First-principles data

Compound  Space group  System  Functional  Volume [Å³/atom]  measured
triclinic zirconium molybdenum oxide ZrMoO5  P-1  -  r2SCAN+rVV10  12.2  -
V3NiSb5  P-3m1  -  r2SCAN+rVV10  21.3  -
cubic aluminum tungsten nitride Al2WN4  Fd-3m  -  DFT-r2SCAN  10.1  -
monoclinic vanadium molybdenum fluoride VMoF8  P2_1  -  r2SCAN+U+rVV10  13.8  -
cubic strontium copper tantalum oxide Sr2CuTaO6  Fm-3m  -  DFT-r2SCAN  12.2  -
tetragonal iron monoxide  I-4m2  -  DFT-r2SCAN  11.6  FeO (R-3m): volume 10.07 Å³/atom (8 K, diffraction)
orthorhombic calcium zirconium arsenide Ca3Zr4As3  Cmmm  -  DFT-r2SCAN  25.0  -
orthorhombic Cr4CH2  Pbam  no spin  DFT-r2SCAN  7.9  -